DFT results

* Ag2Ni3Sn2 intermetallic (space group Cm), -3% biaxial strain in the (010) plane: DFT (PBEsol) lattice constant a 11.59 angstrom, unit-cell edge length b 4.156 angstrom, cell parameter along the c axis 4.998 angstrom, crystal density 9.429 g/cm3, mean nearest-neighbour distance 2.466 angstrom, minimum distance from Ag to its nearest neighbors 2.558 angstrom
* zinc-blende InSb, -2% biaxial strain in the (111) plane: DFT (PBE) (remark: without LO-TO splitting) maximum zone-center phonon frequency (no LO-TO splitting) 171 cm-1; vs experiment: unstrained InSb (zincblende, F-43m): highest zone-centre phonon = 179.6 cm⁻¹ (300 K, polarized micro-Raman)
* Hf3Zr2CN4 (space group R3m), +2% biaxial strain in the (10-10) plane, other dimensions held: MACE-MPA-0 (machine-learned potential) strain energy Es 17.20 meV per atom, avg. in-plane stress (+ = tension) 10.84 GPa
* Nb2NO (space group R-3m): MACE-MPA-0 (machine-learned potential) (remark: doubtful: it relaxed to a cell whose proportions differ from the given one's by over 8%) formation energy -1.27 eV atom⁻¹
* Sc4AlN5 (space group R-3m): DFT (PBE) (remark: doubtful: it includes the strain energy of another functional's geometry) formation energy -1.80 eV atom⁻¹
* h-WO3 (space group P6/mmm): DFT (PBE) cell volume per atom 15.4 A^3/atom; vs experiment: volume = 14.99 Å³/atom (diffraction)
* cobalt platinum silicide (CoPt3Si4) (space group Pm), +1% biaxial strain in the (001) plane: r2SCAN meta-GGA cell volume per atom 14.3 A^3/atom
* SnGeO4 (space group P21/c), -1% biaxial strain in the (001) plane: rigid-ion Morse (force field) strain energy Es 3.195 meV per atom, avg. in-plane stress (+ = tension) -4.916 GPa